Calculated properties

[PET-OMAD-S (machine-learned potential)] Sr2AlNbO6 (Fm-3m), +1% biaxial strain in the (111) plane: volume = 12 Å3/atom
[rSCAN] orthorhombic Ca2PdAu (Amm2, No. 38): volume = 24 Å3/atom
[HSE06] tetragonal HfVAl6 (P4/mmm, No. 123): volume = 16 Å3/atom
[r2SCAN] cubic RbLiO (F-43m, No. 216): volume = 19 Å3/atom; vs experimental value: RbLiO (Pnma): volume = 17.11 Å³/atom (diffraction)
[PBEsol] rhombohedral Cs3K2AuSb2 (R-3m, No. 166), -1.2% (0001) biaxial strain: volume = 39 Å3/atom
[PBEsol] rhombohedral MgBiO3 (R-3, No. 148), -2% (10-10) biaxial strain: volume = 13 Å3/atom
[PBEsol+D3(BJ)] tetragonal AgCuAl2Se4 (I-42m, No. 121): volume = 22 Å3/atom
[PET-MAD-S 1.6 (machine-learned potential)] rhombohedral ordered In1.5Al2.5P3Bi (R3m, No. 160): volume = 25 Å3/atom
[PBEsol] tetragonal Ag2CuSbS4 (I-4, No. 82): volume = 22 Å3/atom
[r2SCAN+D3(BJ)-ATM] orthorhombic ordered Ti2BiSb2.5As0.5 (Amm2, No. 38), +2.4% (010) biaxial strain: volume = 22 Å3/atom
[PBEsol] ZrTi2Pd (P4/mmm): volume = 17 Å3/atom
[PBEsol] Ir3In2Al (P4/mmm): volume = 15 Å3/atom
[HSE06] CdHg3STe3 (Amm2): volume = 33 Å3/atom
[MACE-MPA-0 (machine-learned potential)] orthorhombic Sc3Hf (Immm, No. 71): volume = 24 Å3/atom
[r2SCAN] tetragonal CaC4Se4 (I41/amd, No. 141): volume = 27 Å3/atom
[r2SCAN] SrCa3Hg2Ge2 (P-4m2): volume = 26 Å3/atom
[HISS] rhombohedral Pd4Ag3Au (R-3m, No. 166): volume = 16 Å3/atom
[r2SCAN] In3Ga3NAs5 (Pmm2): volume = 23 Å3/atom
[HSE06] monoclinic Ag3Mg2BiO6 (C2/m, No. 12): volume = 14 Å3/atom
[r2SCAN] monoclinic ordered CaHf0.5Zr0.5P2 (P2/m, No. 10): volume = 21 Å3/atom
[SevenNet-l3i5 (machine-learned potential)] tetragonal Cs2AgI (P4/mmm, No. 123): volume = 48 Å3/atom
[SCAN] hexagonal LuAlSn (P-6m2, No. 187): volume = 22 Å3/atom
[PBEsol] monoclinic La2Ti2O7 (lanthanum dititanate) (C2/m, No. 12): volume = 16 Å3/atom; vs experimental value: La2Ti2O7 (P21): volume = 12.65 Å³/atom (diffraction)
[r2SCAN] rhombohedral Fr2BaPbF6 (R3, No. 146): volume = 24 Å3/atom